First-principles data

r2SCAN run on intermetallic Ti4MoIr3 [P4/mmm, No. 123] finished: average DOS within approximately ±0.2 eV of the Fermi level = 0.798 states/eV per atom
r2SCAN run on intermetallic IrLiIn2 [Fm-3m, No. 225], on the lattice of IrRhIn2 finished: average DOS within approximately ±0.2 eV of the Fermi level = 0.340 states/eV per atom, ⟨vF⟩ = 9.567 10⁵ m/s, intraband plasma frequency ωp (isotropic average) = 7.184 eV, (ρλ)_avg over directions = 9.579 10⁻¹⁶ Ω m²
HSE06 run on magnesium tin selenide (MgSn4Se5) [R-3m, No. 166], +0.5% biaxial strain in the (0001) plane finished: average DOS within approximately ±0.2 eV of the Fermi level = 0.011 states/eV per atom, E_strain = 0.327 meV atom⁻¹, half-trace of the in-plane stress tensor (compression negative) = 0.415 GPa
PBEsol run on Sn3Ge5 [P-4m2] finished: average DOS within approximately ±0.2 eV of the Fermi level = 0.065 states/eV per atom
r2SCAN+D3(BJ)-ATM run on fcc Cu finished: average DOS within approximately ±0.2 eV of the Fermi level = 0.283 states/eV per atom, ⟨vF⟩ = 11.45 10⁵ m/s, intraband plasma frequency ωp (isotropic average) = 9.317 eV, (ρλ)_avg over directions = 6.524 10⁻¹⁶ Ω m² [experiment: plasma energy 9.3 eV (bulk, Drude parameter)]
r2SCAN run on intermetallic BaScMg [Imma, No. 74] finished: average DOS within approximately ±0.2 eV of the Fermi level = 1.324 states/eV per atom, intraband plasma frequency ωp (isotropic average) = 2.421 eV, (ρλ)_avg over directions = 22.89 10⁻¹⁶ Ω m²
PBEsol run on As3B5N2 [R3m, No. 160], at 3 GPa finished: average DOS within approximately ±0.2 eV of the Fermi level = 0.060 states/eV per atom
r2SCAN run on YSc2Ga2N5 [I4/mmm], on the lattice of YSc2In2N5 finished: average DOS within approximately ±0.2 eV of the Fermi level = 0.028 states/eV per atom
HSE06 run on antiperovskite Mn4N [Pm-3m, No. 221], +0.5% uniaxial strain along [001] finished: average DOS within approximately ±0.2 eV of the Fermi level = 0.528 states/eV per atom, DOS spin polarization near EF = -82.24 %, largest local magnetic moment (spin contribution) = 4.202 μB, E_strain = 0.066 meV atom⁻¹, uniaxial stress (+ tensile, − compressive) = 0.288 GPa [experiment: unstrained Mn4N (ε, Pm-3m): ordered moment 3.85 μB (for Mn, 77 K, Mn I site, neutron diffraction)]
HSE06 run on Nb2Pt [I4/mcm] finished: average DOS within approximately ±0.2 eV of the Fermi level = 0.659 states/eV per atom, Hill-averaged shear modulus GH = 105.7 GPa, VRH Young's modulus = 275.5 GPa, single-crystal elastic constant C11 = 371.3 GPa, single-crystal elastic constant C12 = 185.6 GPa, single-crystal elastic constant C13 = 130.0 GPa
r2SCAN run on ReNi2 [Cmcm] finished: average DOS within approximately ±0.2 eV of the Fermi level = 0.678 states/eV per atom
optB88-vdW run on zirconium titanium telluride (ZrTiTe4) [P2/m, No. 10], -3% uniaxial strain along [001] (remark: doubtful) finished: average DOS within approximately ±0.2 eV of the Fermi level = 0.385 states/eV per atom
HSE06 run on lanthanum iridium gallium nitride (LaIrGaN) [P4/nmm, No. 129], on the lattice of LaPtGaN finished: average DOS within approximately ±0.2 eV of the Fermi level = 0.285 states/eV per atom
optB88-vdW run on fluorite-type PtSn2 [Fm-3m, No. 225], +1.2% biaxial strain in the (110) plane finished: average DOS within approximately ±0.2 eV of the Fermi level = 0.401 states/eV per atom, ⟨vF⟩ = 8.553 10⁵ m/s, E_strain = 2.348 meV atom⁻¹, half-trace of the in-plane stress tensor (compression negative) = 1.167 GPa
LDA run on intermetallic Rh3Al [P6_3/mmc, No. 194], on the lattice of Rh3In finished: average DOS within approximately ±0.2 eV of the Fermi level = 0.890 states/eV per atom
HSE06 run on Au2GeSb [R-3m] finished: average DOS within approximately ±0.2 eV of the Fermi level = 0.376 states/eV per atom, ⟨vF⟩ = 11.90 10⁵ m/s
r2SCAN+SOC run on intermetallic HfNb3 [P4/mmm, No. 123] finished: average DOS within approximately ±0.2 eV of the Fermi level = 1.612 states/eV per atom, ⟨vF⟩ = 4.318 10⁵ m/s
SCAN run on intermetallic TaZr3Mo3Al [R3, No. 146] finished: average DOS within approximately ±0.2 eV of the Fermi level = 0.947 states/eV per atom
mBEEF run on intermetallic MgScIrPt [F-43m, No. 216] (remark: doubtful) finished: average DOS within approximately ±0.2 eV of the Fermi level = 0.305 states/eV per atom
r2SCAN run on intermetallic AgCu3 [Cmmm, No. 65] finished: average DOS within approximately ±0.2 eV of the Fermi level = 0.288 states/eV per atom, ⟨vF⟩ = 10.38 10⁵ m/s, intraband plasma frequency ωp (isotropic average) = 8.820 eV, (ρλ)_avg over directions = 7.518 10⁻¹⁶ Ω m²
HSE06 run on intermetallic BaAl3 [Pmmm, No. 47] finished: average DOS within approximately ±0.2 eV of the Fermi level = 0.259 states/eV per atom
AM05 run on AsC2Hf4Se [P-6m2, No. 187] finished: average DOS within approximately ±0.2 eV of the Fermi level = 0.325 states/eV per atom
PBEsol run on CsCl-type AlRu, -1% biaxial strain in the (110) plane finished: average DOS within approximately ±0.2 eV of the Fermi level = 0.763 states/eV per atom, ⟨vF⟩ = 5.744 10⁵ m/s, intraband plasma frequency ωp (isotropic average) = 7.964 eV, (ρλ)_avg over directions = 5.483 10⁻¹⁶ Ω m², E_strain = 3.586 meV atom⁻¹, half-trace of the in-plane stress tensor (compression negative) = -4.481 GPa
r2SCAN run on intermetallic Sc2Ru3In [Cmmm, No. 65] finished: average DOS within approximately ±0.2 eV of the Fermi level = 0.931 states/eV per atom, intraband plasma frequency ωp (isotropic average) = 5.129 eV, (ρλ)_avg over directions = 9.079 10⁻¹⁶ Ω m²
PBEsol run on intermetallic Sc3Rh2 [P-3m1, No. 164], on the lattice of Sc3Pt2 finished: average DOS within approximately ±0.2 eV of the Fermi level = 0.767 states/eV per atom, intraband plasma frequency ωp (isotropic average) = 3.703 eV, ωp (basal plane) = 3.350 eV, Drude ħω_p (c-axis component) = 4.323 eV, (ρλ)_avg over directions = 14.41 10⁻¹⁶ Ω m², resistivity–mean free path product in the basal plane = 18.23 10⁻¹⁶ Ω m²
r2SCAN run on intermetallic CoPt [R-3m, No. 166], on the lattice of RhPt finished: average DOS within approximately ±0.2 eV of the Fermi level = 0.868 states/eV per atom, ⟨vF⟩ = 4.120 10⁵ m/s, DOS spin polarization near EF = -54.72 %, largest local magnetic moment (spin contribution) = 2.144 μB [experiment: unstrained CoPt (P4/mmm): ordered moment 1.7 μB (powder, for Co, neutron diffraction)]
AM05 run on chromium nitride (Cr4N) [Cmmm, No. 65], at 7.5 GPa finished: average DOS within approximately ±0.2 eV of the Fermi level = 1.029 states/eV per atom
r2SCAN run on HfMoS3Te [P3m1, No. 156], +1.6% biaxial strain in the (0001) plane finished: average DOS within approximately ±0.2 eV of the Fermi level = 0.324 states/eV per atom
PBEsol run on intermetallic MgCuAl [I4mm, No. 107] finished: average DOS within approximately ±0.2 eV of the Fermi level = 0.314 states/eV per atom, ⟨vF⟩ = 9.807 10⁵ m/s, Hill-averaged shear modulus GH = 30.31 GPa, VRH Young's modulus = 80.33 GPa, single-crystal elastic constant C11 = 102.4 GPa, single-crystal elastic constant C12 = 61.28 GPa
MS-B86bl run on intermetallic NbPt2Al [P4/mmm, No. 123] finished: average DOS within approximately ±0.2 eV of the Fermi level = 0.641 states/eV per atom, ⟨vF⟩ = 4.226 10⁵ m/s
SCAN run on BaCaCu4Si4 [Cmmm], on the lattice of BaCaAu4Si4 finished: average DOS within approximately ±0.2 eV of the Fermi level = 0.376 states/eV per atom
r2SCAN run on intermetallic Nb4Ru2Mo3 [P-3m1, No. 164] finished: average DOS within approximately ±0.2 eV of the Fermi level = 0.589 states/eV per atom